| formula | space group | case | theory | result | lab value |
|---|---|---|---|---|---|
| trigonal VTe2 | P-3m1, #164 | - | rVV10 | density 6.376 g/cm³; mean distance to the nearest neighbour 2.742 Å; lattice constant a 3.751 Å; lattice constant c 6.542 Å; mean distance from the V site to its 6 nearest neighbours 2.742 Å | a = 3.689, c = 6.405 Å (CdI2 type) |
| monoclinic CuInSO | C2/m, #12 | - | PBEsol | energy of formation -0.73 eV/atom | - |
| TiMo2Ru | F-43m | at 9 GPa | r2SCAN | lattice constant a 6.149 Å; density 9.736 g/cm³; mean distance to the nearest neighbour 2.663 Å; mean distance from the Mo site to its 8 nearest neighbours 2.663 Å | - |
| L12 CoPt3 | - | - | vdW-DF | volume 15.4 Å³/atom | volume 14.06 Å³/atom (diffraction) |